First-principles data

According to BLYP, tetragonal Mg₄AgCu (I422) has a V/N of 20.3 Å3/atom.

At the PBEsol level, TaPd2Cu (I4/mmm) shows a V/N of 14.3 Å3/atom.

At the PBEsol level, rhombohedral Ba₂CoGa (R3m) (uniaxial strain ε = +1% along [11-20]) shows a V/N of 33.2 Å3/atom.

At the r2SCAN+SOC level, orthorhombic Sc₃SiTeSe (Imm2) shows a V/N of 22.2 Å3/atom.

At the PET-OMat-S (machine-learned potential) level, orthorhombic Cd₄HgS₄Te (Imm2) shows a V/N of 28.2 Å3/atom.

According to N12-SX, tetragonal CdAl₂S₄ (I4/m) has a V/N of 23.3 Å3/atom. As measured, CdAl2S4 (I-4) has a volume of 22.82 Å³/atom (diffraction).

According to PBEsol, rhombohedral Ca₂In₄SO₇ (R3m) has a V/N of 15.0 Å3/atom.

At the LDA level, Ir2CuAl (Fm-3m) shows a V/N of 12.9 Å3/atom.